DFT results

| crystal | space group | case | functional | calculated direct gap Eg,dir [eV] | experimental value |
|---|---|---|---|---|---|
| SnSi₆C₇ | R3m | at 4 GPa | r2SCAN meta-GGA | 2.682 | - |
| Ge2N2O | Imm2 | - | HSE06 hybrid DFT | 4.299 | - |
| TiZrBa₂O₆ | P4mm | at 6 GPa | PBEsol+U | 2.716 | - |
| AlBN2 | Cm | -0.8% biaxial strain in the (100) plane | HSE06@PBE | 4.988 | - |
| ordered In₀.₂Sc₀.₈N | R3̄m | - | DFT (PBEsol) | 1.327 | - |
| ordered Ga₀.₅Sc₀.₅N | R3m | using the GaAlN₂ cell parameters | DFT (PBEsol) | 3.314 | - |
| Zn₄SSeTe₂ | Pm | at 1.5 GPa | DFT (PBE) | 0.929 | - |
| HgCd₃S₃Se | Pm | uniaxial ε_[001] = +3%, ε⊥ = 0 | DFT (PBE) | 0.342 | - |
| KTO (KTaO₃) | Pm3̄m | - | HSE06@PBE | 4.471 | smallest direct gap 4.15 eV (295 K, spectroscopic ellipsometry) |
| SnTiBa₂O₆ | P4/mmm | - | HSE06 hybrid DFT | 4.095 | - |
| BiAgSeTe | R3m | under biaxial strain of +2.4% in the (112̄0) plane | HSE06@PBE | 1.461 | - |
| cubic perovskite barium zirconate | - | - | GW (G₀W₀@PBE) | 4.851 | smallest direct gap 5.3 eV (cubic perovskite, Gamma-Gamma) |
| cadmium metaarsenate (CdAs₂O₆) | P3̄1m | - | GW (G₀W₀@PBE) | 4.406 | - |
| Ge₅HfN₈ | Pm | - | r²SCAN0 | 3.914 | - |
| hexagonal Na3Sb | P63/mmc | at 0.5 GPa | PBE+D3(BJ) | 0.530 | Na3Sb (α, P63/mmc) at ambient pressure: band gap 1.1 eV |
| Al₂InSb₃ | I4̄m2 | - | DFT-LDA | 0.835 | - |
| Ba₂LiNaSb₂ | P6̄2m | using the NaLiBa₂Bi₂ cell parameters | HSE06@PBE | 1.452 | - |
| Li5SbO5 | C2/m | -3% uniaxial strain along [001] | HSE06@PBE | 5.189 | - |
| ordered In₀.₄Al₀.₆N | R3m | under biaxial strain of +2% in the (0001) plane | AM05 | 1.046 | - |
| InAl5N6 | P3m1 | - | B3LYP | 3.106 | - |
| TlKBr₂ | P3̄m1 | - | GW (G₀W₀@PBE) | 5.071 | - |
| AgBO2 | I-42d | - | LAK | 2.274 | - |
| silicon diselenide (SiSe₂) | P6₂22 | - | DFT (PBE) | 0.787 | - |
| MoWSe₂Te₂ | Imm2 | ε_[001] = +3%, uniaxial | DFT (PBE) | 0.885 | - |